1. Cs₂AgEuCl₆ (space group Fm-3m): DFT-r2SCAN theoretical band gap 0.00 eV
2. Cs₂AgAuS₂ (space group C2/m): r2SCAN+rVV10 density 5.49 g/cm³, energy above competing phases -3 meV/atom, cohesive energy 3.30 eV/atom
3. Ra₂OSe (space group P4/nmm): DFT-r2SCAN share of O p in the valence edge 33 %
4. Mg2V2O5 (space group C2/m): r2SCAN+rVV10 net moment 0.00 μB per atom
5. VO(OH) (space group Pna21): r2SCAN+rVV10 energy of formation -2.11 eV per atom
6. MgZn(CN₂)₂ (space group R-3m): DFT-HSE06 theoretical least direct gap 4.37 eV
7. LiYF4 (space group I41/a): DFT-r2SCAN volume 11.9 Å³ per atom [experimental value: volume 11.93 Å³/atom (diffraction)]
8. glaserite-type rubidium lutetium double phosphate: HSEsol volume 15.6 Å³ per atom